formula  space group  case  theory  remark  cell volume per atom [Å³/atom]  expt.
MnGaSi  P4/nmm  -  HISS  -  12  -
scheelite lutetium niobate  I4_1/a  -  PBEsol  -  12  -
chalcopyrite copper gallium sulfide  -  -  PBEsol  -  18  volume = 18.72 Å³/atom (diffraction)
ordered KMg0.5Cd0.5Bi  P-4m2  -  r2SCAN  -  34  -
Sc3CoIrSn  I4/mmm  -  r2SCAN  doubtful: it relaxed to a cell whose proportions differ from the given one's by over 8%  18  -
Rh2CuAl3  P4/mmm  -  N12  -  13  -
Fe7Ga  I4/mmm  under biaxial strain of +3% in the (110) plane  r2SCAN  -  12  -
MgCd2SSe2  Immm  -  r2SCAN  -  21  -